According to PBE, Br1 Cs2 I5 Li1 Sb1 [#6] has a heat of formation of -1.1 eV atom⁻¹.

At the PBEsol level, the point defect v$_\text{Ti}^{0}$ in TiOsP [#157] (27-atom cell, from the pure elements) shows a ΔE$_f$ of 2.2 eV.

According to LDA, the (001) surface of HoN [Fm-3m] (4.8 Å film) has a net magnetization of 2.0 Bohr magnetons per atom.

At the WC level, the (110) surface of TaNb [Pm-3m] (9.3 Å film) shows a N(E) within ~0.2 eV of E$_F$ of 1.249 states/eV per atom.

According to r2SCAN+SOC, the point defect Ge$_\text{Si}$ (next to 3 Hf, 2 Si and 4 Ti) in HfTiSi$_2$ [#31] (1 in 16) (remark: doubtful: it includes the strain energy of another functional's geometry) has a substitution energy of 0.4 eV.

According to PBE0@PBE, GaAl4P5 [Imm2] has a calculated largest energy gap near the Fermi level of 2.926 eV and a calculated E$_{gap}$ (HOMO-LUMO) of 2.926 eV.

In the lab, CuBiSCl2 (Cmcm) shows a = 3.969, b = 12.786, c = 8.597 Å (diffraction, on the paper's own axes). According to PBE+D3(BJ), CuBiSCl$_2$ [#63] has a length of lattice vector a of 4.015 Å, a unit-cell parameter b of 12.53 Å and a c of 8.451 Å.

At the HSE06 level, Cd$_6$SSe$_4$Te [#156] shows a calculated largest energy gap near the Fermi level of 0.766 eV and a calculated E$_{gap}$ (HOMO-LUMO) of 0.766 eV.

At the LDA level, a (001)-oriented surface of Mn (manganese metal) [#225] (7.0 Å film) (remark: doubtful) shows a N(E) within ~0.2 eV of E$_F$ of 1.982 states/eV per atom.

At the PBEsol level, the point defect Mn$_\text{Li}$ (site 2 of 3) in Li$_6$O$_2$ClBr [#123] (1 in 18) shows a substitution energy of 3.4 eV.

At the PBE level, ScInN$_2$ [#12] (remark: without LO-TO splitting) shows a maximum zone-center phonon frequency (no LO-TO splitting) of 569 cm⁻¹.

According to PBEsol, a (110)-oriented surface of SrHf$_5$ [#10] (11.1 Å film) has a calculated band gap of 0.0 eV.

At the PBE+D3(BJ) level, the (11-20) surface of Zn2SSe [R3m] (5.8 Å film) shows an electron affinity of 3.6 eV.

At the PBE0 level, a neutral P vacancy (next to 3 Al and 1 In) in InAl4P3As2 [Cm] (30-atom cell) shows a calculated largest energy gap near the Fermi level of 0.337 eV, a calculated E$_{gap}$ (HOMO-LUMO) of 0.000 eV, a net magnetic moment of the simulation cell (spin only) of 1 μB and a highest spin magnetic moment among all atomic sites of 0.088 μB.

In the lab, Ga2S3 (Cc) shows a formation enthalpy of -516.3 kJ/mol (298 K). According to r2SCAN, Ga$_2$S$_3$ (gallium sesquisulfide) [#44] (remark: doubtful: it includes the strain energy of another functional's geometry) has a heat of formation of -0.8 eV atom⁻¹.

According to r2SCAN, Nb$_4$C$_5$ [#87] has a N(E) within ~0.4 eV of E$_F$ of 0.373 states/eV per atom.

At the WC level, a (110)-oriented surface of CoNi$_3$B$_2$ [#42] (3.6 Å film) (remark: doubtful: it includes the strain energy of another functional's geometry) shows a surface energy σ of 2.9 J/m2.

At the PBE level, Br substituting for O (2-fold site) in K3NaCr2O8 [P-3m1] (4.17% Br) shows a net magnetic moment of the simulation cell (spin only) of 1 μB and a highest spin magnetic moment among all atomic sites of 0.830 μB.

Experiment gives InSe (R3m) a work function of 4.5 eV ((001) face, XPS secondary-electron cutoff). At the PW91 level, a (010)-oriented surface of InSe (indium monoselenide) [#58] (5.6 Å film) shows a work function Φ of 4.8 eV.

According to PBEsol, the (100) surface of Li2Sn5 [P4/mbm] (10.2 Å film) has a mean nearest-neighbour (NN) spacing of 2.963 Å, a height difference between the highest and lowest nuclei in the film of 8.991 Å and a minimum atomic pair distance r$_{min}$ of 2.925 Å.

According to r2SCAN, a neutral Si interstitial in Zr2CSi [Pmc21] (32-atom cell, from the pure elements) (remark: doubtful: it includes the strain energy of another functional's geometry) has a ΔE$_f$ of 2.7 eV.

At the WC level, a (110)-oriented surface of tetrataenite (NiFe) (7.0 Å film) (remark: doubtful: it includes the strain energy of another functional's geometry) shows a surface energy σ of 2.8 J/m2.

According to LDA, the point defect Sn$_\text{Zr}^{0}$ in Hf$_2$Zr$_2$SnS$_{10}$ [#164] (45-atom cell, from the pure elements) (remark: doubtful: it includes the strain energy of another functional's geometry) has a ΔE$_f$ of 4.3 eV.

At the TASK level, the point defect Zn$_\text{Ga}$ (site 2 of 3) in Ga$_5$InN$_6$ [#146] (20% Zn) (remark: doubtful) shows a net magnetic moment of the simulation cell (spin only) of 0.142 μB and a highest spin magnetic moment among all atomic sites of 0.020 μB.